At the HSEsol level, Ge2V2Te5 (No. 164) (P-3m1 ordering, 29% unlike pairs) shows a maximum atom-resolved spin moment of 2.087 Bohr magnetons.
According to PBE+D3(BJ), SnSSe (C2/m) (+0.5% uniaxial strain along [010]) has a V/N of 24.3 Å3/atom.
At the DFT-PBE level, tin bismuth selenide (SnBi2Se4) (No. 119) shows a V/N of 30.5 Å3/atom.
At the r2SCAN+rVV10 level, Sb2Se2Te (No. 166) shows a wavenumber of the lowest-lying optical phonon at the Brillouin zone centre (negative if imaginary) of 51.97 cm⁻¹.
At the DFT-PBE level, ZnAl2P2I2 (No. 42) (C2 ordering, 100% unlike pairs) shows a calculated density of 3.379 g cm⁻³ and an average nearest-neighbor distance of 2.425 Å.
At the DFT-PBEsol level, YLuSi2O7 (No. 5) (at a pressure of 3 GPa) shows a V/N of 12.5 Å3/atom.
At the PET-MAD-S 1.6 (machine-learned potential) level, CuInTe2 (copper indium telluride) (No. 166) shows a wavenumber of the lowest-lying optical phonon at the Brillouin zone centre (negative if imaginary) of 40.00 cm⁻¹.
According to rev-vdW-DF2, niobium molybdenum rhenium sulfide (NbMo2ReS8) (No. 156) ((0001) plane strained biaxially by +3%) has a relative change in the (0001) interplanar spacing of -0.833 %.
According to mBJ, PbBi2ZrO6 (R32) (at 6 GPa) has an electron effective mass m* of 2.58 m₀.
Experimentally, unstrained CdO (Fm-3m) has a volume of 12.94 Å³/atom (diffraction). According to DFT-PBEsol, zinc-blende cadmium oxide ((001) plane strained biaxially by -1.5%) has a V/N of 16.2 Å3/atom.
According to r2SCAN+D3(BJ), AlB2N2P (P3m1) has a mean density of states in a window of roughly ±0.2 eV centred on EF of 0.114 states/eV per atom.
At the DFT-r2SCAN level, magnesium zinc scandium oxide (MgZnSc4O8) (No. 216) shows an electron effective mass m* of 0.61 m₀.
At the DFT (LDA) level, lutetium bismuth scandium oxide (LuBiSc2O6) (No. 123) shows a calculated density of 7.688 g cm⁻³, an average nearest-neighbor distance of 2.123 Å, an a of 3.945 Å, a cell length c of 7.908 Å and an average distance from the Sc site to its 6 nearest neighbors of 1.976 Å.
According to vdW-DF-cx, lithium tantalum sulfide (LiTaS3) (No. 161) has a formation enthalpy of -1.24 eV atom⁻¹.
According to HSE06@PBE, GaB2P3 (Cmc21) (+1.2% biaxial strain in the (100) plane) has a calculated band gap of 0.85 eV.
According to DFT-PBEsol, ordered In0.5Ga0.5Sb (No. 8) ((100) plane strained biaxially by +2.4%) has an elastic strain energy of 10.40 meV/atom and a mean in-plane stress (negative in compression) of 2.187 GPa.
At the MACE-MPA-0 (machine-learned potential) level, sodium tantalum niobium oxide (Na2TaNbO6) (No. 146) shows a wavenumber of the lowest-lying optical phonon at the Brillouin zone centre (negative if imaginary) of 89.12 cm⁻¹.
At the DFT-PBEsol level, yttrium indium aluminum nitride (YIn2AlN4) (No. 6) shows a hole eff. mass (directional harmonic avg.) of 1.520 m₀.
According to DFT-PBE, cobalt nickel silicide (Co3NiSi8) (No. 166) (uniaxial strain ε = -2% along [1-100]) has a ⟨ε⊥⟩ of 0.649 %.
At the DFT-PBE level, BaSrAl8 (Cmmm) (+1.6% uniaxial strain along [100]) shows an a of 6.489 Å, a b-axis length of 11.25 Å, a cell length c of 6.372 Å, a calculated density of 3.147 g cm⁻³, an average nearest-neighbor distance of 2.838 Å and a distance from strontium to the closest atom in its first coordination shell of 3.452 Å.
At the DFT (LDA) level, InGa2AlAs4 (Cm) shows a distance from arsenic to the closest atom in its first coordination shell of 2.408 Å and a maximum distance from As to its first-shell neighbors of 2.602 Å.
According to MACE-MPA-0 (machine-learned potential), TiSiC2 (No. 156) ((11-20) plane strained biaxially by +0.8%) has an elastic strain energy of 1.079 meV/atom and a mean in-plane stress (negative in compression) of 1.895 GPa.
At the DFT-PBEsol level, ordered Cd0.5Zn0.5Te (No. 156) shows a calculated density of 5.843 g cm⁻³, an average nearest-neighbor distance of 2.673 Å, an a of 4.411 Å, a cell length c of 7.302 Å and a minimum distance from Cd to any other atom of 2.765 Å.
At the DFT-PBEsol level, yttrium aluminum oxide (YAl3O6) (No. 146) (uniaxial strain ε = +1.6% along [0001]) shows an elastic strain energy of 1.939 meV/atom and a uniaxial stress σ (positive in tension) of 4.350 GPa.
At the DFT-PBE level, ordered Sc0.875In0.125N (No. 12) (uniaxial ε_[010] = +2.25%, ε⊥ = 0) shows an average nearest-neighbor distance of 2.239 Å, a distance from scandium to the closest atom in its first coordination shell of 2.199 Å and a maximum distance from Sc to its first-shell neighbors of 2.322 Å.
At the DFT-PBEsol level, iron cobalt boride (FeCoB2) (No. 119) shows an a of 2.909 Å, a cell length c of 14.57 Å, a calculated density of 7.346 g cm⁻³ and an average nearest-neighbor distance of 1.942 Å.
According to PET-OMat-S (machine-learned potential), lanthanum selenide (La4Se3) (No. 166) has a formation enthalpy of -1.64 eV atom⁻¹.
According to PET-OMAD-S (machine-learned potential), cobalt gold nickel silicide (CoAuNi2Si4) (No. 6) has a V/N of 12.8 Å3/atom.
At the DFT-r2SCAN level, Ga3AlAs3Sb (No. 38) shows a hole eff. mass (directional harmonic avg.) of 0.128 m₀.
According to DFT-r2SCAN, the Fe-Co-Pt compound Fe2CoPt (No. 160) (remark: doubtful: it includes the strain energy of another functional's geometry) has a formation enthalpy of -0.06 eV atom⁻¹.
At the DFT-PBE level, titanium bismuth scandium oxide (TiBiSc2O6) (No. 155) shows a maximum atom-resolved spin moment of 0.365 Bohr magnetons.
According to PBE+D3(BJ), ordered W0.5Mo0.5S2 (No. 187) has an a of 3.150 Å, a cell length c of 12.10 Å, a calculated density of 6.516 g cm⁻³, an average nearest-neighbor distance of 2.403 Å, a distance from molybdenum to the closest atom in its first coordination shell of 2.400 Å and a maximum distance from Mo to its first-shell neighbors of 2.400 Å.